SevenNet-l3i5 (machine-learned potential) run on TiCrC2 (space group R-3m) finished: bulk modulus B0 = 251 GPa
rev-vdW-DF2 run on Pt2Pd2Se6TeS (space group P1) finished: mixing energy relative to PtPdSe3S and PtPdSe3Te in the P21 structure = 5.137 meV atom⁻¹
PBE run on GeBiSbTe4 (space group R3m) (remark: doubtful: it includes the strain energy of another functional's geometry) finished: ΔHf = -0.15 eV/atom
PBE run on BaReO3 (space group Pm-3m), niobium-for-rhenium substitution, with 12.5% niobium finished: a-axis lattice constant = 4.061 angstrom, ⟨d⟩ from the doped site to its 6 NNs = 2.017 angstrom, ΔV_atom/V_atom = 0.608 %
r2SCAN run on TiRe2 (space group P63/mmc) finished: density of states within about 0.4 eV of the Fermi energy = 1.024 states/eV per atom
LAK run on Al2PSb (space group R3m), (11-20) surface, 8.3 Å film finished: IP = 5.33 eV
r2SCAN run on NbSSe (space group P3m1), neutral Cu interstitial, 36-atom cell (remark: doubtful) finished: density of states within about 0.4 eV of the Fermi energy = 0.643 states/eV per atom
PET-OMat-S (machine-learned potential) run on FeCoB (space group Fmmm), neutral boron-site vacancy, pure-element reservoirs, 36-atom supercell finished: formation energy E_f = 1.37 eV
vdW-DF run on ordered W0.25Mo0.75S2 (space group Pmm2), neutral sulfur-site vacancy (site 1 of 4), pure-element reservoirs, 24-atom supercell (remark: doubtful: it includes the strain energy of another functional's geometry) finished: formation energy E_f = 2.63 eV
PBEsol run on In (space group P63/mmc), (10-10) surface, 11.6-Å-thick slab finished: nearest-neighbor distance averaged over all atoms = 3.214 angstrom, separation of the film's two opposite outermost atomic planes = 9.214 angstrom, shortest nearest-neighbor distance = 3.200 angstrom
PBEsol run on Cd2ZnS2Se (space group Imm2), (010) surface, 12.1-Å-thick slab finished: nearest-neighbor distance averaged over all atoms = 2.392 angstrom, separation of the film's two opposite outermost atomic planes = 10.26 angstrom, shortest nearest-neighbor distance = 2.291 angstrom
r²SCAN+rVV10 run on ordered W0.5Mo0.5Se2 (space group Pmmn), sheet, layer count 1 finished: IP = 5.42 eV
PBEsol run on Si2CGe (space group Pmn21), (100) surface, 8.6-Å-thick slab (remark: doubtful: it includes the strain energy of another functional's geometry) finished: surface formation energy = 1.25 J m⁻²
r2SCAN run on phi-AgIn2, (101) surface, 11.1-Å-thick slab finished: work function Φ = 4.13 eV
PET-OMat-S (machine-learned potential) run on ZrGe (space group Fm-3m), (001) surface, 10.8-Å-thick slab finished: surface formation energy = 0.89 J m⁻²
PBE run on GaAlP2 (space group Pmn21), (100) surface, 3.8 Å film finished: IP = 5.75 eV
PBE run on thortveitite-type Sc2Si2O7, (110) surface, 10.2-Å-thick slab finished: E_vac − E_CBM = 3.11 eV
r2SCAN run on Mg2SnS3 (space group P-3m1), (10-10) surface, 16.4-Å-thick slab finished: E_vac − E_CBM = 2.88 eV
HSE06@PBE run on CsAgCl2 (space group Cmcm) finished: theoretical lowest direct band-gap energy E_dir = 4.103 eV
PBEsol run on Ni3Cu3Sb2 (space group P-4m2), germanium-for-antimony substitution (next to 8 Cu and 4 Ni), 1 of 8 replaced finished: a-axis lattice constant = 3.716 angstrom, c-axis length = 7.510 angstrom, ⟨d⟩ from the doped site to its 12 NNs = 2.577 angstrom, ΔV_atom/V_atom = -1.570 %
PET-MAD-S 1.6 (machine-learned potential) run on PtSn4 (space group Ccce), (001) surface, 6.5-Å-thick slab finished: surface formation energy = 0.62 J m⁻²
r2SCAN run on MoSTe (space group P-3m1), arsenic-for-sulfur substitution, (0001) biaxial strain ε∥ = -0.8% (ordered-cell indexing), 1 of 8 sublattice sites (remark: doubtful: it includes the strain energy of another functional's geometry) finished: substitution energy E_sub = 1.66 eV
LDA run on Ag3Ge (space group P-6m2), (11-20) surface, 5.7-Å-thick slab (remark: doubtful) finished: density of states within about 0.2 eV of the Fermi energy = 0.290 states/eV per atom
r²SCAN+D3(BJ) run on InAlNSb (space group P3m1) (remark: doubtful: it includes the strain energy of another functional's geometry) finished: ΔHf = -0.11 eV/atom
PBE run on YTaGa6 (space group I4mm) finished: a-axis lattice constant = 4.013 angstrom, c-axis length = 17.82 angstrom, density ρ = 7.964 g/cc, nearest-neighbor distance averaged over all atoms = 2.831 angstrom, shortest nearest-neighbor distance = 2.810 angstrom
MACE-MPA-0 (machine-learned potential) run on 1T-PtSe2 (space group P-3m1), neutral Se-on-Pt antisite, under -1.5% of biaxial strain in the (0001) plane, 27-atom cell, Pt-rich (remark: doubtful: it includes the strain energy of another functional's geometry) finished: formation energy E_f = 2.58 eV
PBE run on Fe2CoNiB4 (space group Pm), neutral iron on the nickel site, pure-element reservoirs, 32-atom supercell finished: formation energy E_f = -0.04 eV
PBE run on NbV (space group Cmmm) finished: density of states within about 0.2 eV of the Fermi energy = 1.597 states/eV per atom, average electron speed at the Fermi level = 3.997 10⁵ m/s
PBEsol run on MgTa2O6 (space group Pmn21), neutral magnesium-site vacancy, 36 atoms/cell finished: cell spin magnetic moment = 2 μB, largest single-site spin moment (m_max) = 0.233 μB
r2SCAN run on Li2O (space group Fm-3m), (311) surface, 12.6 Å film finished: IP = 4.40 eV
PBE run on Mg2CdPI2Cl (space group P4/mmm) (remark: doubtful) finished: density of states within about 0.4 eV of the Fermi energy = 0.088 states/eV per atom
r²SCAN+D4 run on Ca2N (space group R-3m), (11-20) surface, 5.4-Å-thick slab finished: work function Φ = 2.37 eV; vs measured: Ca2N (R-3m): work function = 3.5 eV (photoemission)